At the DFT (PBE) level, a (10-12) slab of hexagonal BaZnGe (space group P-6m2, No. 187) shows a surface energy γ of 0.65 J/m^2.
According to r2SCAN+rVV10, tetragonal BaScPb (space group I4/mmm, No. 139) has a ρ of 6.23 g/cm3, an energy above the convex hull of competing phases of 35 meV per atom and a cohesive energy (E_coh) of 3.79 eV per atom.
According to PBE with harmonic solubility and trapping, hydrogen at 480 °C in tungsten with 10 vacancies per million lattice sites has a log10 of the effective Sieverts' constant in mol m⁻³ Pa^−0.5 of -2.88.
According to VASP (PBE), Ge:Ga (30 nm, [Ga] = 4×10²⁰ cm⁻³) on Ge:Sb ([Sb] = 1×10¹⁶ cm⁻³) after a 780 °C/6 s anneal has an active dopant concentration at zero depth of 33.6 10¹⁹ cm⁻³.
According to DFT (r2SCAN), rhombohedral Na3ScF6 (space group R3, No. 146) has a ρ of 2.83 g/cm3 and a cohesive energy (E_coh) of 4.77 eV per atom. Experimentally, Na3ScF6 (β, P21/c) has a density of 2.87 g/cm³ (X-ray density, X-ray diffraction).
At the r2SCAN+rVV10 level, a (112) slab of orthorhombic LaIn2 (space group Imma, No. 74) shows a surface energy γ of 0.95 J/m^2.
At the hybrid DFT (HSE06) level, Mg15Os6Sb2H36 (space group Pm) shows a calculated minimum direct band gap of 2.30 eV.
At the r2SCAN+rVV10 level, CuAu-ordered CuInTe2 shows a calculated energy band gap of 0.34 eV. As measured, CuInTe2 (I-42d) has a band gap of 0.95 eV.
At the r2SCAN+rVV10 level, tetragonal CrTiO5 (space group P4/n, No. 85) shows a ρ of 3.60 g/cm3 and a cohesive energy (E_coh) of 5.66 eV per atom.
According to r2SCAN+rVV10, tetragonal BiOI (space group P4/nmm) has a volume per atom of 24.5 Å³/atom. Measurements on it find a volume of 24.16 Å³/atom (diffraction).
At the VASP (PBE) level, Sn-containing Si(001) at +1.5% strain in equilibrium with a reservoir of Sb at Δμ = −0.48 eV shows an E_surf of 0.776 J/m^2, a clearing chemical potential of -0.954 eV, an averaged surface stress of -0.0677 N/m and an absolute chemical potential offset from the nearest phase boundary of 0.42 eV.
At the DFT (PBE) level, trigonal ScS2 (space group P-3m1, No. 164) shows a ρ of 2.65 g/cm3, an energy above the convex hull of competing phases of 360 meV per atom, a cohesive energy (E_coh) of 4.67 eV per atom and a N(E_F) of 0.85 per eV per atom.